First-principles data

Within r²SCAN, Pt<sub>5</sub>Ge<sub>2</sub> [C2/c] is found to have a V/N of 16.2 A^3/atom. a (011)-oriented Sc<sub>6</sub>CoRu<sub>5</sub> surface [Immm] was studied in r²SCAN (remark: on (011), O next to Sc, H to Co and Ru), where its r2SCAN dissociative adsorption energy of H<sub>2</sub>O (adjacent fragments) equals -2.80 eV. Experiment gives Mg3(PO4)2 (P21/c) a formation enthalpy of -3780 kJ/mol, or -3.014 eV/atom (powder, 298 K, tabulated thermochemical value). Within r²SCAN, Mg<sub>3</sub>(PO<sub>4</sub>)<sub>2</sub> [R-3m] is found to have a formation energy of -2.76 eV per atom. Within r2SCAN+U+rVV10, a (131)-oriented CaFe<sub>2</sub>O<sub>4</sub> surface [Cmcm] is found to have a surface energy of 1.28 J m-2.